Crystal, Space group, Case, Functional, Result, expt.
Y2ScBN4, I4/mmm, -, SevenNet-l3i5 (machine-learned potential), compression modulus 141 GPa, -
CaNi5, P6/mmm, -, DFT-PBE, magnetization M 0.37 μB per atom, -
YGa2N3, P21/m, -, DFT-PBE, CBM effective mass 0.23 m_0, -
Mg2B, P42/mnm, -, DFT-PBE, cell volume per atom 17.6 A^3/atom, -
hcp Ti, -, -, optB88-vdW, cell volume per atom 17.0 A^3/atom, volume 17.64 Å³/atom (diffraction)
ZnTe, -, -, GW (G₀W₀@PBE), calculated E_g^dir 1.918 eV, band gap 2.2 eV (sphalerite)
In2GaN3, Pm, -, DFT-PBE, calculated electronic band gap 0.00 eV, -
ReNCl4, I4, +1.6% uniaxial strain along [001], r2SCAN+rVV10, calculated electronic band gap 1.10 eV, -
HgPNI2, Amm2, at 3 GPa, rev-vdW-DF2, harmonic mean of the directional hole effective masses 0.716 m_0, -
Nb6CN2, P-3m1, -3% biaxial strain in the (0001) plane, DFT-PBEsol, "strain-induced change in total energy 34.99 meV atom⁻¹; average in-plane normal stress (+ tensile, − compressive) -13.58 GPa", -
ordered SbP0.5As1.5Ga, R3m, -, DFT (LDA), cell volume per atom 25.8 A^3/atom, -
K2PbSnO3, C2, -, SevenNet-l3i5 (machine-learned potential), softest optical mode frequency at q = 0 (negative if unstable) 52.54 cm-1, -
ordered In0.5Ga0.25Al0.25O, P-31m, ε_biax = -1.5% in the (0001) plane, DFT-PBE, length of lattice vector a 5.096 Å; c lattice constant 13.19 Å; mass per unit volume 6.556 g cm⁻³; mean NN distance 2.035 Å; smallest first-neighbour distance of indium 2.289 Å; distance from indium to the furthest atom in its first coordination sphere 2.291 Å, -
tetragonal PbTiO3, P4mm, -2% biaxial strain in the (110) plane, DFT (LDA), calculated E_g^dir 2.726 eV, -
ScTaO4, P-4m2, P = 4.5 GPa, GW (G₀W₀@PBE), calculated electronic band gap 3.82 eV, -
Cd3O2Se, P-3m1, -, LAK, calculated electronic band gap 0.00 eV, -